According to GGA-PBEsol, TiWNi$_{4}$ (space group C2/m, monoclinic) has a cell length a of 8.453 Å, a unit-cell parameter b of 2.700 Å, a lattice parameter c of 6.865 Å, a density of 10.81 g cm⁻³, an average nearest-neighbor distance ⟨d$_{NN}$⟩ of 2.522 Å and a β (conventional cell) of 113.9 deg.
At the GGA-PBEsol level, AuCuIn$_{4}$ (space group I422, tetragonal) shows a mean atomic volume of 20.3 Å³ per atom.
According to GGA-PBE, the neutral manganese self-interstitial ($\mathrm{Mn_{i}}$) in Rb$_{3}$Mn$_{2}$Cl$_{7}$ (space group I4/mmm, tetragonal) (supercell size: 24 atoms) has a net magnetic moment of the simulation cell (spin only) of 23 μB and a largest on-site spin moment of 4.264 μB.
At the GGA-PBE level, Na2BrCl (space group P4/mmm) shows a calculated electronic band gap of 4.47 eV.
At the PBE+D3(BJ) level, a neutral tellurium-on-zinc antisite defect ($\mathrm{Te_{Zn}}$) (site 2 of 2) in MgZnTe$_{2}$ (space group R3m, rhombohedral) (32-atom supercell, elemental reference states) (remark: doubtful: it includes the strain energy of another functional's geometry) shows a defect formation energy of 2.27 eV.
At the GGA-PBE level, body-centered cubic Au shows an electronic DOS in a window of about ±0.4 eV centered on the Fermi energy of 0.312 states/eV per atom.
At the r²SCAN level, In$_{4}$ScAlN$_{6}$ (space group P3m1, trigonal) shows a mean atomic volume of 14.5 Å³ per atom.
At the LDA (VWN) level, the (110) surface of AuInSn (space group C2/m) (10.7 Å film) shows a calculated electronic band gap of 0.00 eV.
According to DFT-LDA, LaScO3 (space group C2/m) has a heat of formation of -3.73 eV per atom.
Experimentally, Ni (Fm-3m) has a mean surface energy of 1.9 J/m². According to r²SCAN, a (10$\bar{1}$0) slab of hcp Ni (space group P6$_{3}$/mmc, hexagonal) (film 8.6 angstroms in thickness) (remark: doubtful: it includes the strain energy of another functional's geometry) has a surface formation energy of 2.11 J m-2.
At the PBE+U level, a (010) slab of LiCoF$_{4}$ (space group P2$_{1}$/c, monoclinic) (film 9.6 angstroms in thickness) (remark: not the ground state) shows a net magnetic moment μ of 0.67 μB/atom.
At the PBE+SOC level, a sulfur atom occupying an antimony lattice site ($\mathrm{S_{Sb}}$) (site 1 of 2) in In$_{3}$PSb$_{2}$ (space group P3m1, trigonal) (site fraction 1/8) shows an electronic DOS in a window of about ±0.4 eV centered on the Fermi energy of 0.134 states/eV per atom.
At the GGA-PBEsol level, La3YAl4O12 (space group Im-3m) shows a conduction-band effective mass of 0.50 m_0.
As measured, bulk GaP (zincblende, F-43m) has a smallest direct gap of 2.89 eV (0 K). At the WC level, a (110) slab of zinc blende GaP (space group F$\bar{4}$3m, cubic) (film 7.8 angstroms in thickness) shows a calculated lowest direct bandgap of 1.890 eV.
At the GGA-PBEsol level, the (10-10) surface of NbSiC2 (space group P63mc) (5.5 Å film) shows an ionisation energy of 5.00 eV.
In experiments on bulk CdZnSe2 (alloy, F-43m), the band gap is 2.1 eV (experimental value quoted from Adachi's 2009 compilation). According to r²SCAN, a (11$\bar{2}$0) slab of CdZnSe$_{2}$ (space group P3m1, trigonal) (film 6.2 angstroms in thickness) has a calculated electronic band gap of 2.35 eV.
According to GGA-PBEsol, Ga3AlAs4 (space group Pmm2) has a cell length a of 4.023 Å, a unit-cell parameter b of 8.045 Å and a lattice parameter c of 5.688 Å.
According to SevenNet-l3i5 (machine-learned potential), a neutral phosphorus-on-aluminum antisite defect ($\mathrm{P_{Al}}$) (3-fold site) in Ga$_{2}$AlN$_{2}$P (space group Cm, monoclinic) (24-atom supercell, elemental reference states) has a defect formation energy of 2.67 eV.
At the r²SCAN+rVV10 level, a two-dimensional crystal of Sn$_{2}$BiSb$_{3}$Te$_{8}$ (space group Pm, monoclinic) (thickness of 2 layers) shows a conduction-band effective mass of 0.12 m_0.
According to DFT-LDA, the (100) surface of Cu3In2AlO6 (space group C2/m) (14.3 Å film) (remark: doubtful: the gap is so narrow that the bands may be crossed or inverted) has a calculated electronic band gap of 0.04 eV.
According to PBE0@PBE, a neutral oxygen interstitial ($\mathrm{O_{i}}$) in In$_{5}$Al$_{2}$P$_{7}$ (space group R3m, rhombohedral) (supercell size: 42 atoms) has a calculated maximum gap around the Fermi energy of 2.565 eV and a calculated energy separation between the highest filled and lowest empty states of 2.565 eV.
At the PBE+D3(BJ) level, a sheet of ZrSSe (space group P63mc) (2 layers) (remark: doubtful) shows an electron affinity of 5.65 eV.
At the GGA-PBE level, a (100) slab of Y$_{2}$ScInN$_{4}$ (space group I$\bar{4}$m2, tetragonal) (film 12.0 angstroms in thickness) shows an ionisation energy of 3.67 eV.
In the lab, YCrO3 (Pnma) shows an ordered moment of 2.45 μB (for Cr, at 12 K, by neutron diffraction, on a powder). According to GGA-PBE, perovskite YCrO$_{3}$ (remark: not the ground state) has a largest on-site spin moment of 2.759 μB.
According to GGA-PBEsol, LiP$_{5}$ (space group Pna2$_{1}$, orthorhombic) (remark: doubtful: it includes the strain energy of another functional's geometry) has a heat of formation of -0.21 eV per atom.
At the r²SCAN level, a calcium atom occupying a strontium lattice site ($\mathrm{Ca_{Sr}}$) in SrGa$_{2}$ (space group P6/mmm, hexagonal) (site fraction 1/8) shows a cell length a of 4.296 Å, a lattice parameter c of 4.769 Å, a ⟨d$_{NN}$⟩ (dopant site, 12-fold coordination) of 3.420 Å and a relative change in mean atomic volume of -1.173 %.
At the GGA-PBE level, a (10$\bar{1}$0) slab of Cu$_{2}$InGaO$_{4}$ (space group P$\bar{3}$m1, trigonal) (film 5.4 angstroms in thickness) (remark: doubtful: it includes the strain energy of another functional's geometry) shows a surface formation energy of 0.69 J m-2.
At the optB88-vdW level, a tungsten atom occupying a molybdenum lattice site ($\mathrm{W_{Mo}}$) in NbMoSe$_{4}$ (space group P$\bar{6}$m2, hexagonal) (site fraction 1/4) shows an electronic DOS in a window of about ±0.4 eV centered on the Fermi energy of 0.397 states/eV per atom.
At the HSE06@PBE level, a (11$\bar{2}$0) slab of GaAlN$_{2}$ (space group P3m1, trigonal) (film 7.9 angstroms in thickness) shows a calculated electronic band gap of 3.44 eV.
According to AM05, a (100) slab of polar orthorhombic HfO$_{2}$ (space group Pca2$_{1}$, orthorhombic) (film 10.4 angstroms in thickness) has an ionisation energy of 6.93 eV.
According to SevenNet-0+D3(BJ) (machine-learned potential), Sb$_{4}$Se$_{3}$SI$_{4}$ (space group Pm, monoclinic) has an alloy formation enthalpy from the Pnma parent compounds SbSeI and SbSI of 2.040 meV per atom.
At the GGA-PBE level, the (11-20) surface of MgS2 (space group R-3m) (10.0 Å film) shows a calculated lowest direct bandgap of 1.216 eV.